DFT results

| Crystal | Space group | Case | Theory | Remark | ΔE_f [eV atom⁻¹] | lab value |
|---|---|---|---|---|---|---|
| delta-AsNaSe2 | - | - | HSE06 | - | -0.6 | - |
| ordered Mg0.75Cd0.25 | P63/mmc, No. 194 | - | SCAN | - | -0.1 | formation enthalpy -22.6 kJ/mol for CdMg3, or -0.0586 eV/atom (298 K) |
| Bi4Ce3Pd3 | I-43d, No. 220 | - | revPBE | - | -0.8 | - |
| B3Ba6BiS12 | P21/c, No. 14 | - | LAK | - | -1.6 | - |
| CsCl-type GaRh | - | at the r²SCAN equilibrium geometry | RPA | - | -0.7 | formation enthalpy -0.759 eV per atom (give or take 0.024, by direct synthesis calorimetry) |
| 413 MAX phase AlN3Ti4 | - | - | r2SCAN | - | -1.6 | - |
| Pb3Sc5 | P63/mcm, No. 193 | - | BLYP | - | -0.4 | formation enthalpy -490.4 kJ/mol (high-temperature direct synthesis calorimetry) |
| SrB4O7 | Pmn21 | - | HSEsol | - | -2.8 | formation enthalpy -3332.6 kJ/mol (orthorhombic, 298 K) |
| B19 PtTi | - | - | HSEsol | - | -1.1 | - |
| InPd2Zr | Fm-3m, No. 225 | - | rev-vdW-DF2 | - | -0.7 | - |
| Hg3Se4Tl2 | C2/c, No. 15 | - | RPBE | it relaxed far from the starting structure | -0.2 | - |
| Ag5IO6 | R-3c | - | r2SCAN+rVV10 | - | -0.3 | - |